First-principles data

## tetragonal HfRhPtMg (space group I-4m2, no. 119)
LDA (VWN) results
density of states within about 0.2 eV of the Fermi level: 0.334 states/eV per atom
mean Fermi velocity: 6.241 10⁵ m/s

## rhombohedral Au2RuBr6 (space group R-3, no. 148), at the lattice parameters of Ag2RuBr6
optB88-vdW results
density of states within about 0.2 eV of the Fermi level: 1.146 states/eV per atom
spin polarisation near the Fermi level: -6.20 %
largest spin moment on one atom: 0.325 μB

## romarchite (tin monoxide), ε_[110] = -2%, uniaxial
r2SCAN results
density of states within about 0.2 eV of the Fermi level: 0.037 states/eV per atom

## ScZr3O (space group Pm-3m)
PBEsol results
density of states within about 0.2 eV of the Fermi level: 1.030 states/eV per atom
shear modulus (Hill average): 63.40 GPa
Young's modulus (Hill average): 162.7 GPa
elastic constant C11: 195.4 GPa
elastic constant C12: 89.60 GPa
elastic constant C44: 71.55 GPa

## rhombohedral Zr2Ti2Ru (space group R-3m, no. 166)
r2SCAN results
density of states within about 0.2 eV of the Fermi level: 0.670 states/eV per atom

## WVRu6 (space group P-6m2)
PBEsol results
density of states within about 0.2 eV of the Fermi level: 1.273 states/eV per atom
shear modulus (Hill average): 156.9 GPa
Young's modulus (Hill average): 405.1 GPa
elastic constant C11: 517.0 GPa
elastic constant C12: 223.1 GPa
elastic constant C13: 210.7 GPa

## orthorhombic Ca2Pt2Ga (space group Immm, no. 71), at the lattice parameters of Ca2Pt2Sn
PBEsol results
density of states within about 0.2 eV of the Fermi level: 0.455 states/eV per atom
Drude plasma energy (mean over directions): 4.713 eV
resistivity times mean free path, ρλ (mean over directions): 14.78 10⁻¹⁶ Ω m²

## tetragonal LaPdZnSi2 (space group I-4m2, no. 119), at the lattice parameters of LaPdZnGe2
HSE06 results
density of states within about 0.2 eV of the Fermi level: 0.195 states/eV per atom

## MoPt2-type CrNi2 (space group Immm, no. 71)
LAK results
density of states within about 0.2 eV of the Fermi level: 0.878 states/eV per atom
mean Fermi velocity: 3.016 10⁵ m/s

## tetragonal CaLa2Zn (space group P4/mmm, no. 123), biaxial ε∥ = +0.8%, (100) plane
MS-PBEl results
density of states within about 0.2 eV of the Fermi level: 1.074 states/eV per atom
mean Fermi velocity: 2.482 10⁵ m/s
energy relative to the unstrained cell: 0.473 meV/atom
mean in-plane stress, positive in tension: 0.365 GPa

## W2CSi (space group Pmm2)
WC results
density of states within about 0.2 eV of the Fermi level: 0.519 states/eV per atom
mean Fermi velocity: 3.234 10⁵ m/s

## TaGe2 (space group Fddd)
HSEsol+SOC results
density of states within about 0.2 eV of the Fermi level: 0.242 states/eV per atom

## tetragonal Sc2TiGaC (space group P4/mmm, no. 123)
TASK results
density of states within about 0.2 eV of the Fermi level: 0.419 states/eV per atom

## NiCo2Pd (space group P4mm)
vdW-DF-cx results
density of states within about 0.2 eV of the Fermi level: 1.051 states/eV per atom
mean Fermi velocity: 3.240 10⁵ m/s
spin polarisation near the Fermi level: -65.83 %
largest spin moment on one atom: 1.713 μB

## NiGe2 (space group Fm-3m), on the lattice of NiSi2
WC results
density of states within about 0.2 eV of the Fermi level: 0.310 states/eV per atom
mean Fermi velocity: 8.062 10⁵ m/s
largest spin moment on one atom: 0.000 μB

## MgSc3Pt2 (space group P4/mmm)
r2SCAN+SOC results
density of states within about 0.2 eV of the Fermi level: 0.591 states/eV per atom

## L21 Co2FeAl
r2SCAN+rVV10 results
density of states within about 0.2 eV of the Fermi level: 0.273 states/eV per atom
mean Fermi velocity: 6.161 10⁵ m/s
spin polarisation near the Fermi level: 37.26 %
largest spin moment on one atom: 2.941 μB
observed: CoFe0.5Al0.5 (Pm-3m): ordered moment = 2.68 μB (film, 10 nm, for Fe, 300 K, XMCD sum rules)

## Sn6SiC (space group P3m1), -0.75% biaxial strain in the (0001) plane
r2SCAN results
density of states within about 0.2 eV of the Fermi level: 0.247 states/eV per atom
energy relative to the unstrained cell: 1.133 meV/atom
mean in-plane stress, positive in tension: -0.816 GPa

## tetragonal NbPt6Ga (space group P4/mmm, no. 123)
WC results
density of states within about 0.2 eV of the Fermi level: 0.338 states/eV per atom

## tetragonal LaOsSi3 (space group I4mm, no. 107)
revTPSS results
density of states within about 0.2 eV of the Fermi level: 0.364 states/eV per atom

## cubic vanadium (space group Pm-3n, no. 223)
PBEsol results
density of states within about 0.2 eV of the Fermi level: 1.321 states/eV per atom
shear modulus (Hill average): 35.27 GPa
Young's modulus (Hill average): 99.85 GPa
energy relative to the bcc structure: 51.17 meV/atom
Poisson's ratio (Hill average): 0.415
longitudinal speed of sound in a polycrystal: 6.173 km/s
observed: V (A2, Im-3m): shear modulus = 46.7 GPa; V (Im-3m): Young's modulus = 127.6 GPa (isotropic mean value); V (bcc, Im-3m): Poisson's ratio = 0.365, longitudinal speed of sound = 6000 m/s, or 6 km/s

## cubic LuAl (space group Pm-3m, no. 221), ε_[001] = -0.8%, uniaxial
SCAN+rVV10 results
density of states within about 0.2 eV of the Fermi level: 0.356 states/eV per atom
mean Fermi velocity: 6.750 10⁵ m/s
energy relative to the unstrained cell: 0.475 meV/atom
uniaxial stress, positive in tension: -0.668 GPa

## trigonal Y3SbTe2 (space group P-3m1, no. 164), at the lattice parameters of In3SbTe2
r2SCAN results
density of states within about 0.2 eV of the Fermi level: 0.479 states/eV per atom
Drude plasma energy (mean over directions): 4.852 eV
Drude plasma energy (in the basal plane): 4.891 eV
Drude plasma energy (along c): 4.772 eV
resistivity times mean free path, ρλ (mean over directions): 16.09 10⁻¹⁶ Ω m²
resistivity times mean free path, ρλ (in the basal plane): 15.83 10⁻¹⁶ Ω m²

## tetragonal CaAgO2 (space group P4/mmm, no. 123), at the lattice parameters of SrAgO2
OFR2 results
density of states within about 0.2 eV of the Fermi level: 0.155 states/eV per atom
mean Fermi velocity: 8.278 10⁵ m/s